DFT results

compound & symmetry & case & method & remark & result & measured \\
\hline
KClF$_6$ & R$\bar{3}$m, no. 166 & -0.8% biaxial strain in the (11-20) plane & r2SCAN & - & volume 14.6 A^3/atom & - \\
Ag2Cu3 & R-3m & - & HSE06 & - & K$_0$ 106 GPa & - \\
Ba$_2$SrCl$_6$ & P$\bar{6}$2m, no. 189 & - & HSE06 & - & volume 28.0 A^3/atom & - \\
MnGaO$_3$ & P6$_3$/mmc, no. 194 & - & r2SCAN & - & heat of formation -2.02 eV/atom & - \\
CoNi$_2$Ge & P4/mmm, no. 123 & - & optB88-vdW+SOC & - & density of electronic states g(E) within roughly 0.2 eV on either side of the Fermi level 0.877 states/eV per atom; maximum local spin moment 0.585 μB; maximum absolute local orbital moment 0.047 μB & - \\
FeSbO4 & I41md & on the lattice of FeBiO4 & PBEsol & - & magnetization M 0.51 μ_B/atom & - \\
SrMoS4 & I41/amd & +4.5% biaxial strain in the (001) plane & PBEsol & - & harmonic mean of the directional hole effective masses 1.820 m0; strain energy 14.43 meV per atom; average in-plane stress (σ$_{xx}$ + σ$_{yy}$)/2 (tensile > 0) 1.674 GPa & - \\
Sc2Pd4ZnIn & R-3m & +1.5% biaxial strain in the (11-20) plane & r2SCAN & - & length of lattice vector a 4.583 Å; c 22.70 Å; ρ$_{calc}$ 8.528 g/cm³; mean NN distance 2.744 Å; minimum first-shell distance around Zn 2.730 Å; largest Zn–ligand distance in the first coordination shell 2.831 Å & - \\
Hf4Se & Pm-3m & - & r2SCAN & - & heat of formation 0.00 eV/atom & - \\
MgSnS2 & P4/nmm & - & SOGGA & - & median ħω of optical transitions 3.216 eV & - \\
V$_2$TiS$_4$Se$_2$ & P3m1, no. 156 & - & rev-vdW-DF2 & - & ρ$_{calc}$ 4.228 g/cm³; mean NN distance 2.427 Å; length of lattice vector a 3.256 Å; c 18.65 Å; average distance from the Ti site to its 6 nearest neighbors 2.526 Å & - \\
Li$_2$CdSiSe$_3$Te & Cm, no. 8 & - & HSE06 & - & ρ$_{calc}$ 4.239 g/cm³; mean NN distance 2.420 Å; length of lattice vector a 8.378 Å; cell parameter along the b axis 8.220 Å; c 7.165 Å; interaxial angle β in the conventional cell 124.5 ° & - \\
MoCu2Al & P4/mmm & - & RPA@r2SCAN & - & heat of formation 0.00 eV/atom & - \\
zinc-blende AlAs & F-43m & -1% biaxial strain in the (001) plane & PBEsol & without LO-TO splitting & highest optical phonon frequency at Γ 359 cm-1 & unstrained AlAs (zinc blende, F-43m): highest zone-centre phonon = 363 cm⁻¹ (Raman) \\
SrMnAs$_2$ & I4/mmm, no. 139 & at 1.5 GPa & PBEsol & - & maximum local spin moment 3.129 μB & - \\
VSi$_2$ & I4/mmm, no. 139 & on the lattice of VGe2 & PBEsol & - & second-order elastic constant C$_{13}$ 33.12 GPa; second-order elastic constant C$_{33}$ 225.6 GPa; second-order elastic constant C$_{44}$ 144.8 GPa; Hill-averaged Poisson ratio 0.119; polycrystalline longitudinal sound velocity 7.394 km s⁻¹; transverse acoustic velocity v$_T$ in polycrystalline form 4.863 km s⁻¹ & unstrained VSi2 (P6222): Poisson's ratio = 0.158 (single crystal, Hill average of measured single-crystal elastic constants), transverse speed of sound = 5.535 km/s (ultrasonic); unstrained VSi2 (P6422): longitudinal speed of sound = 8.76 km/s (by ultrasonic measurement) \\